{"formula": "Al2NAs", "sg": "P3m1", "xc": "DFT-PBE", "elastic stiffness c33 [GPa]": 209.7, "elastic stiffness c44 [GPa]": 43.88, "isotropic Poisson ratio (VRH)": 0.306, "Vickers hardness (empirical model) [GPa]": 6.505, "longitudinal sound speed in the polycrystalline material [km s⁻¹]": 6.516, "polycrystalline shear wave velocity [km s⁻¹]": 3.443}
{"formula": "KC", "sg": "I41/acd", "xc": "DFT-PBEsol", "elastic stiffness c33 [GPa]": 38.52, "elastic stiffness c44 [GPa]": 6.87, "isotropic Poisson ratio (VRH)": 0.322, "longitudinal sound speed in the polycrystalline material [km s⁻¹]": 4.458, "polycrystalline shear wave velocity [km s⁻¹]": 2.283, "elastic Debye temperature θD [K]": 259.5}
{"formula": "ThSbTe", "sg": "P4/nmm", "xc": "DFT (r2SCAN)", "elastic stiffness c33 [GPa]": 121.8, "elastic stiffness c44 [GPa]": 36.92, "isotropic Poisson ratio (VRH)": 0.289, "longitudinal sound speed in the polycrystalline material [km s⁻¹]": 3.703, "polycrystalline shear wave velocity [km s⁻¹]": 2.018, "elastic Debye temperature θD [K]": 215.0}
{"formula": "NiBr2", "sg": "P-3m1", "xc": "DFT (LDA)", "elastic stiffness c33 [GPa]": 27.26, "elastic stiffness c44 [GPa]": 6.42, "isotropic Poisson ratio (VRH)": 0.278}
{"formula": "InLu3N4", "sg": "I4/mmm", "xc": "DFT (r2SCAN)", "elastic stiffness c33 [GPa]": 336.9, "elastic stiffness c44 [GPa]": 139.8, "isotropic Poisson ratio (VRH)": 0.209, "longitudinal sound speed in the polycrystalline material [km s⁻¹]": 5.743, "polycrystalline shear wave velocity [km s⁻¹]": 3.482, "elastic Debye temperature θD [K]": 484.7}
{"formula": "ordered CuIn0.5Al0.5O2", "sg": "P-3m1", "xc": "WC", "elastic stiffness c33 [GPa]": 444.7, "elastic stiffness c44 [GPa]": 18.87, "isotropic Poisson ratio (VRH)": 0.365, "longitudinal sound speed in the polycrystalline material [km s⁻¹]": 6.019, "polycrystalline shear wave velocity [km s⁻¹]": 2.779, "elastic Debye temperature θD [K]": 408.4}
{"formula": "alpha-quartz germanium dioxide", "sg": "P3221", "experimental value": "C33 = 118.8 GPa (single crystal, Brillouin scattering), C44 = 38.6 GPa (single crystal, Brillouin scattering)", "xc": "DFT-PBEsol", "elastic stiffness c33 [GPa]": 103.2, "elastic stiffness c44 [GPa]": 31.66}
{"formula": "Ga2NAs", "sg": "P3m1", "case": "on the lattice of Ga2NP", "xc": "DFT-PBEsol", "elastic stiffness c33 [GPa]": 253.0, "elastic stiffness c44 [GPa]": 39.74}
{"formula": "r-BN", "sg": "R3m", "xc": "GFN1-xTB (tight binding)", "elastic stiffness c33 [GPa]": 10.46, "elastic stiffness c44 [GPa]": 0.52}
{"formula": "Al2LuLaO6", "sg": "P4/mmm", "xc": "DFT (LDA)", "elastic stiffness c33 [GPa]": 408.0, "elastic stiffness c44 [GPa]": 157.1}
{"formula": "ordered W0.75Mo0.25Te2", "sg": "P-6m2", "xc": "rVV10", "elastic stiffness c33 [GPa]": 50.63, "elastic stiffness c44 [GPa]": 16.99, "isotropic Poisson ratio (VRH)": 0.218}
{"formula": "wurtzite Si0.5Ge0.5", "xc": "DFT-PBE", "elastic stiffness c33 [GPa]": 179.3, "elastic stiffness c44 [GPa]": 44.52, "isotropic Poisson ratio (VRH)": 0.199, "Vickers hardness (empirical model) [GPa]": 8.419, "longitudinal sound speed in the polycrystalline material [km s⁻¹]": 6.230, "polycrystalline shear wave velocity [km s⁻¹]": 3.820}
{"formula": "ordered Mg0.5Zn0.5O", "sg": "P-6m2", "xc": "DFT-PBE", "elastic stiffness c33 [GPa]": 240.9, "elastic stiffness c44 [GPa]": 90.34, "isotropic Poisson ratio (VRH)": 0.338, "longitudinal sound speed in the polycrystalline material [km s⁻¹]": 6.901, "polycrystalline shear wave velocity [km s⁻¹]": 3.411, "elastic Debye temperature θD [K]": 502.7}
{"formula": "AlAsO4 (aluminum arsenate)", "sg": "I-4", "xc": "DFT-PBE", "elastic stiffness c33 [GPa]": 49.23, "elastic stiffness c44 [GPa]": 18.63, "isotropic Poisson ratio (VRH)": 0.185, "longitudinal sound speed in the polycrystalline material [km s⁻¹]": 4.197, "polycrystalline shear wave velocity [km s⁻¹]": 2.608, "elastic Debye temperature θD [K]": 335.5}
{"formula": "B6N5Sb", "sg": "P-62m", "xc": "GFN1-xTB (tight binding)", "elastic stiffness c33 [GPa]": 38.33, "elastic stiffness c44 [GPa]": 5.35}
{"formula": "ordered MgSe0.5S0.5", "sg": "P-4m2", "xc": "r2SCAN+rVV10", "elastic stiffness c33 [GPa]": 69.19, "elastic stiffness c44 [GPa]": 28.53, "isotropic Poisson ratio (VRH)": 0.349, "longitudinal sound speed in the polycrystalline material [km s⁻¹]": 5.468, "polycrystalline shear wave velocity [km s⁻¹]": 2.635, "elastic Debye temperature θD [K]": 305.2}